formula & space group & system & method & remark & result & measured \\
\hline
double perovskite strontium yttrium tantalate & - & 8 GPa & GGA-PBEsol & - & conduction-band effective mass 0.74 mₑ & - \\
PbSiCl$_{6}$ & Fm$\bar{3}$m & - & HSE & - & heat of formation -0.99 eV per atom & - \\
RuCoNiAl$_{3}$ & P$\bar{3}$m1 & P$\bar{3}$m1 configuration, 100% heteroatomic pairs & r²SCAN & - & DOS within ~0.4 eV of E$_{F}$ 0.409 states/eV per atom; energy relative to the ordered P3m1 structure -1.086 meV per atom & - \\
Tl2SbBi & P-4m2 & - & GGA-PBEsol & - & heat of formation 0.20 eV per atom & - \\
Co$_{2}$Rh$_{2}$NiAg & Amm2 & at the lattice parameters of Co$_{2}$Cu$_{2}$NiAg & PBEsol+DMFT & - & largest persistent d-electron local moment in the paramagnet 1.315 μB; instantaneous d-shell moment (maximum over sites) 1.775 μB; quasiparticle mass renormalization 2.665 & - \\
Li2YScS4 & P2/m & - & SevenNet-0 (machine-learned potential) & - & volume 19.3 Å³ per atom & - \\
C$_{26}$H$_{10}$N$_{4}$ & P$\bar{1}$ & 2 GPa & rVV10 & doubtful: the cell isn't fully relaxed & wavenumber of the lowest-lying optical phonon at the Brillouin zone centre (negative if imaginary) 54.48 1/cm & - \\
ordered Hf$_{0.2}$Ti$_{0.8}$N & I4/mmm & - & GGA-PBEsol & - & heat of formation -1.89 eV per atom & - \\
Ti$_{2}$WMoS$_{8}$ & Pmm2 & - & rMS-RPBEl & - & reflectance at 589 nm 32.75 %; real refractive index (589 nm) 3.528; real refractive index (193 nm) 1.578; k at 193 nm 2.103 & - \\
BeZnGe$_{2}$N$_{4}$ & Aem2 & - & HSE & - & energy relative to the ordered I$\bar{4}$ structure 53.32 meV per atom & - \\
PbNiC$_{2}$O$_{6}$ & R$\bar{3}$m & 5 GPa & MACE-MPA-0 (machine-learned potential) & - & volume 11.2 Å³ per atom & - \\
Ga4SSe5 & C2/m & on the lattice of In4SSe5 & GGA-PBEsol & - & DOS within ~0.2 eV of E$_{F}$ 0.138 states/eV per atom & - \\
BaTl$_{2}$Se$_{2}$O$_{8}$ & R$\bar{3}$m & shear strain of +5.4% between the [0001] and [11$\bar{2}$0] directions & HSE & doubtful: the k-points may have missed a band edge, or a crossing of bands & conduction-band effective mass 0.93 mₑ & - \\
La$_{2}$NiGaO$_{6}$ & C2/m & (110)-layered antiferromagnetic order & r²SCAN & - & density 7.160 g/cm3; avg. NN distance r$_{NN}$ 2.004 Å & - \\
PdAuAg2Sn6 & P2 & +1.6% uniaxial strain along [100] & PET-OMat-S (machine-learned potential) & doubtful: it relaxed to a cell whose proportions differ from the given one's by over 8% & volume 24.1 Å³ per atom & - \\
C$_{6}$H$_{4}$N$_{2}$O & P2$_{1}$/c & 1 GPa & r²SCAN+D3(BJ) & - & volume 9.6 Å³ per atom & C6H4N2O (P21/c) at ambient pressure: volume = 10.66 Å³/atom (295 K, diffraction) \\
Nb2TaSiGe5 & C2 & -2.4% biaxial strain in the (001) plane & HSE03+SOC & - & DOS within ~0.2 eV of E$_{F}$ 0.339 states/eV per atom & - \\
CdHfF$_{6}$ & P4/mmm & P4/mmm configuration, 67% heteroatomic pairs & GGA-PBEsol & - & median ħω of optical transitions 11.38 eV; energy relative to the ordered Fm$\bar{3}$m structure 54.58 meV per atom & - \\
Sc2FeCo3 & R-3m & +1.6% biaxial strain in the (0001) plane, other dimensions held & GGA-PBEsol & - & theoretical band gap 0.00 eV & - \\
TiSn2NbSe3S5 & Pm & - & MS-PBEl & doubtful: it includes the strain energy of another functional's geometry & heat of formation -0.63 eV per atom & - \\
HfW2AlC2 & P63/mmc & - & GGA-PBEsol & - & DOS within ~0.4 eV of E$_{F}$ 0.430 states/eV per atom & - \\
Mo$_{4}$Ru$_{3}$Ni$_{3}$ & P3m1 & - & GGA-PBEsol & - & heat of formation 0.20 eV per atom & - \\
Pd$_{2}$In$_{3}$ & P6$_{3}$/mmc & - & rev-vdW-DF2 & - & volume 22.1 Å³ per atom & - \\
Al$_{2}$GaSb$_{2}$As & I4mm & - & HSE & - & DOS within ~0.2 eV of E$_{F}$ 0.431 states/eV per atom & - \\
alpha-tin selenide & - & under uniaxial strain of +1.5% in the [001] direction & r²SCAN+rVV10 & - & volume 27.5 Å³ per atom & unstrained SnSe (Fm-3m): volume = 27.27 Å³/atom (diffraction) \\
Cd$_{3}$Hg$_{2}$Se$_{3}$Te$_{2}$ & R3m & 4 GPa & SOGGA & - & volume 22.8 Å³ per atom & - \\
C$_{10}$H$_{6}$Cl$_{2}$N$_{2}$S$_{2}$ & P$\bar{1}$ & - & r²SCAN+D3(BJ) & doubtful: the cell isn't fully relaxed & theoretical minimum direct band gap 2.620 eV & - \\
ZrAu$_{3}$ & Pmmn & - & GGA-PBEsol & - & incompressibility 171 GPa & - \\
La4Ta2O11 & P-1 & - & r²SCAN & doubtful & conduction-band effective mass 4.77 mₑ & - \\
Ga$_{3}$Al$_{3}$N$_{5}$P & Pmm2 & under uniaxial strain of -0.5% in the [010] direction & r²SCAN & - & E(ε) − E(0) 0.232 meV per atom; uniaxial normal stress (compression negative) -1.188 GPa & - \\
C7H4BrNS & P2_1 & - & DD-r²SCANH & - & theoretical band gap 4.77 eV & - \\
Ti$_{2}$WRu$_{4}$Co & C2/m & - & PET-OMat-S (machine-learned potential) & - & wavenumber of the lowest-lying optical phonon at the Brillouin zone centre (negative if imaginary) -95.68 1/cm & - \\